HSE06 hybrid DFT run on BaScCuSe3 (P21/m), (010) surface, 6.0 Å thick film finished: theoretical band gap = 1.84 eV
r2SCAN meta-GGA run on NdCuGa3 (I4mm) finished: theoretical band gap = 0.00 eV
DFT-LDA run on LaY2ScIn4 (R-3m), (10-10) surface, 7.6 Å thick film finished: theoretical band gap = 0.00 eV
optB86b-vdW run on YCu4 (I4/mmm) finished: theoretical band gap = 0.00 eV
HSE06 hybrid DFT run on double perovskite Ba2CdTeO6, (110) surface, 5.9 Å thick film finished: theoretical band gap = 2.45 eV [experimental value: bulk Ba2CdTeO6 (I4/m): band gap 3.3 eV (powder, diffuse reflectance)]
HISS+SOC run on tin(II) sulfide (SnS) (P4/nmm), (001) surface, 17.2 Å thick film finished: theoretical band gap = 1.37 eV [experimental value: bulk SnS (Pnma): band gap 1.09 eV]
HSE06 hybrid DFT run on NiAuSnBi (P3m1), (11-20) surface, 8.4 Å film finished: theoretical band gap = 0.00 eV
r2SCAN meta-GGA run on Ti2Mn2VNiAl2 (P-4m2) finished: theoretical band gap = 0.00 eV
HSE06 hybrid DFT run on Ta6Al7, thin film exposing the (10-11) face, roughly 13 Å in thickness, outermost Al sites occupied by Ga finished: theoretical band gap = 0.00 eV
HSE06 hybrid DFT run on L10 NiFe (P4/mmm) finished: theoretical band gap = 0.00 eV
rev-vdW-DF2 run on AlBiO4 (Cmmm) finished: theoretical band gap = 0.00 eV
DFT (PBEsol) run on SrRh2Zn2 (I4/mmm) finished: theoretical band gap = 0.00 eV